- K3Ta2NbO9 in Cmmm: r²SCANh mean atomic volume 12.6 Å³ per atom
- La2AlGaO6 in R-3: DFT-r2SCAN mean atomic volume 11.3 Å³ per atom
- wurtzite GaN in P63mc, -1.2% uniaxial strain along [1-100]: DFT-r2SCAN mean atomic volume 11.4 Å³ per atom; vs observed: unstrained GaN (P63mc): volume 11.52 Å³/atom (diffraction)
- HfTiB4 in P6/mmm, 2 + 2 superlattice: DFT-HSE06 mean atomic volume 9.1 Å³ per atom
- Ti2TaRh in P4/mmm: PET-OMat-S (machine-learned potential) mean atomic volume 16.2 Å³ per atom
- AuGaS2 in I-42d: DFT-HSE06 mean atomic volume 21.3 Å³ per atom
- SiSn in P-6m2, -0.8% biaxial strain in the (0001) plane: DFT-PBEsol mean atomic volume 26.5 Å³ per atom
- InAl5Sb6 in P3m1: PET-OMAD-S (machine-learned potential) mean atomic volume 29.9 Å³ per atom
- lutetium orthotantalate in P2/c: DFT-PBEsol mean atomic volume 11.7 Å³ per atom; vs observed: volume 11.92 Å³/atom (diffraction)
- Ta5V in Cmmm, +2.25% biaxial strain in the (010) plane: SevenNet-l3i5 (machine-learned potential) mean atomic volume 17.8 Å³ per atom
- SrAu2GaSn in I-4m2: DFT (LDA) mean atomic volume 22.2 Å³ per atom
- Cs2Ag2HfSe2S2 in C2: DFT-PBEsol mean atomic volume 29.2 Å³ per atom
- 8H-carborundum in P6_3mc, +1.5% uniaxial strain along [1-100]: GFN1-xTB (tight binding) mean atomic volume 11.4 Å³ per atom; vs observed: unstrained SiC (8-layer polytype, P63mc): volume 10.34 Å³/atom (diffraction)
- Cd2Zn3S4Se in I-4m2: DFT (LDA) mean atomic volume 21.2 Å³ per atom
- CaV2Ga4 in I4/mmm: PET-OMAD-S (machine-learned potential) mean atomic volume 15.9 Å³ per atom
- HgZn4Te5 in I-4: Stillinger-Weber (force field) mean atomic volume 29.4 Å³ per atom
- Zr2Al in I4/mcm: AM05 mean atomic volume 20.4 Å³ per atom
- SrPdSb in Cmcm: vdW-DF2 mean atomic volume 30.0 Å³ per atom
- BeZn4Se2Te3 in Cm, at 1 GPa: DFT-PBEsol mean atomic volume 24.0 Å³ per atom
- BaRh2Ga3 in P6/mmm: SevenNet-0 (machine-learned potential) mean atomic volume 19.8 Å³ per atom
- YCoSn2 in Cmcm: DFT-HSE06 mean atomic volume 20.2 Å³ per atom
- Hf2TaMo3 in P4mm: PET-OMat-S (machine-learned potential) mean atomic volume 17.9 Å³ per atom
- BaPb3O4 in I4mm, -0.75% uniaxial strain along [100]: DFT-r2SCAN mean atomic volume 21.4 Å³ per atom
- TaRu3Ge2 in P4/mmm, +1.6% uniaxial strain along [001]: DFT-PBEsol mean atomic volume 14.2 Å³ per atom